Benchmark for TlNi2S2 (I4/mmm)

Volume: calculated: LDA 16.76 Å³/atom; PBEsol 17.33 Å³/atom; PBE 18.69 Å³/atom; SevenNet-l3i5 (machine-learned potential) 18.99 Å³/atom; rev-vdW-DF2 17.97 Å³/atom; PET-MAD-S 1.6 (machine-learned potential) 18.23 Å³/atom; r2SCAN+rVV10 17.85 Å³/atom; MACE-MPA-0 (machine-learned potential) 18.15 Å³/atom; SevenNet-0 (machine-learned potential) 18.51 Å³/atom; PET-OMat-S (machine-learned potential) 18.6 Å³/atom; r2SCAN 18.34 Å³/atom; PET-OMAD-S (machine-learned potential) 17.29 Å³/atom | measured: 18.36 Å³/atom (diffraction)
Lattice constant c: calculated: PBE 12.91 Å; r2SCAN 12.8 Å; PBEsol 12.54 Å | measured: 12.77 Å (ThCr2Si2-type tetragonal, 300 K, powder XRD)